* tetragonal CdBeTe2 (I-42d, no. 122): r2SCAN volume 28.2 Å³ per atom
* tetragonal BaSrHf2O6 (I-42m, no. 121): r2SCAN E_form -3.64 eV/atom
* tetragonal PdAc2O4 (I4/mmm, no. 139), (103) slab, another termination: r2SCAN E_surf 1.02 J/m2
* Si: the Si(001) surface with 1 Sb, 1 Si and 3 H added, structure 99758d: our DFT code (PBEsol) energy relative to the starting structure -1.66 eV
* rhombohedral PtTe (R-3m, no. 166): r²SCAN+D4 exfoliation energy 37.2 meV Å⁻²
* cubic La3Al (Pm-3m, no. 221), (111) slab: r²SCAN+rVV10 work function Φ 3.13 eV
* Si with 23% Ge, doped with 10^18.7 cm⁻³ Zn, grown at 700 °C: VASP (PBEsol) common logarithm of the number of holes per cubic centimeter 18.38, log10 of the compensating charge concentration in cm⁻³ 15.3, supersaturation in energy terms 0.528 eV
* monoclinic Na5C2H3Cl5 (P2/m, no. 10): r2SCAN magnetic moment 0.00 Bohr magnetons per atom
* tetragonal RbIr2B2 (I4/mmm, no. 139), (001) slab: r2SCAN work function Φ 1.41 eV
* tetragonal CsRh4Pb4 (I4/m, no. 87): PBE magnetic moment 0.00 Bohr magnetons per atom
* Cs2CaH2F2 (I4/mmm): r²SCAN+rVV10 density ρ 3.88 g/cm^3, energy above the convex hull of competing phases 26 meV per atom, atomization energy per atom 3.46 eV/atom
* Y2B2Cl (P-6m2): a learned potential, which relaxed it where DFT didn't relaxed volume (MLIP only) 15.30 Å³ per atom, MLIP formation energy of the MLIP-relaxed structure -1.111 eV/atom, energy above the convex hull after relaxation with a machine-learned potential alone 38 meV per atom
* Hf2Ge3Te (Cmcm): r2SCAN E_form -0.62 eV/atom
* Ge/Ge with As–Ga pairs at +1% strain: VASP (PBE) (remark: positive if it keeps its carrier in the second material) VBO -0.407 eV, conduction band offset (CBO) 0.407 eV
* monoclinic CuHgIO6 (C2/m, no. 12): r²SCAN+rVV10 E_form -0.34 eV/atom
* rhombohedral LiTaWO6 (R3, no. 146): r²SCAN+rVV10 volume 11.4 Å³ per atom
* trigonal BaAg2S2 (P-3m1, no. 164): r²SCAN+rVV10 volume 23.6 Å³ per atom; vs measured: volume = 23.97 Å³/atom (diffraction)
* threefold vacancy in HfO2 at Δμ(O) = −3 eV: our DFT code (r²SCAN, Freysoldt) thermal ionization energy of the first trapped electron 1.84 eV, structural relaxation energy associated with the first electron 1.11 eV
* hexagonal ThIr2H2 (P6/mmm, no. 191), (10-10) slab: r²SCAN+rVV10 E_surf 2.30 J/m2
* hexagonal RhSeI (P6_3mc, no. 186): vdW-DF3-opt2 E_form -0.29 eV/atom
* H–Si–O–Si(NH)(NH)–OCH3 dimer structure: PBE sum of the strain and steric energies 1.43 eV per dimer, ionization energy 3.79 eV
* monoclinic KHo(CO3)2 (C2/c, no. 15): r2SCAN (remark: 4f levels left out) computed bandgap 4.99 eV
* tetragonal Cs2NaLaBr6 (cesium sodium lanthanum bromide) (I4/m, no. 87): r2SCAN density ρ 3.89 g/cm^3, energy above the convex hull of competing phases 8 meV per atom, atomization energy per atom 3.57 eV/atom; vs measured: Cs2NaLaBr6 (phase not stated): density = 3.9 g/cm³ (Ce-doped)
* trigonal BaInSnH (P3m1, no. 156), (01-11) slab: r²SCAN+rVV10 (remark: may be polar) E_surf 0.81 J/m2
* monoclinic LiCo2O4 (P2/m, no. 10): r²SCAN+U density ρ 4.83 g/cm^3, energy above the convex hull of competing phases 48 meV per atom
* orthorhombic Li5SiN3 (C222_1, no. 20): r2SCAN volume 8.5 Å³ per atom
* Heusler Rh2MnGe (Fm-3m): r2SCAN E_form -0.59 eV/atom
* trigonal ScInP2S6 (P-3, no. 147): HSE06+D3 computed min. direct gap 2.58 eV, density ρ 3.05 g/cm^3, energy above the convex hull of competing phases 143 meV per atom
* H|Ge1Si1|H at −0.7% strain with 15×10¹² electrons per cm²: Quantum ESPRESSO (PBE, charged gate) Stark shift of E_g 61 meV, V_G 2.41 V, capacitance-equivalent oxide thickness 1.68 nm
* hexagonal LaSmThAl6 (P6mm, no. 183): r2SCAN E_form -0.51 eV/atom
* trirutile Al2TeO6: r²SCAN+rVV10 volume 9.6 Å³ per atom
* Si, doped with 10^19.6 cm⁻³ Ga, grown at 1200 °C: HSE (25% exact exchange in Si, 33% in Ge) defect energies with mass action (remark: in holes, at the solubility limit) log₁₀(doping limit/cm⁻³) 20.06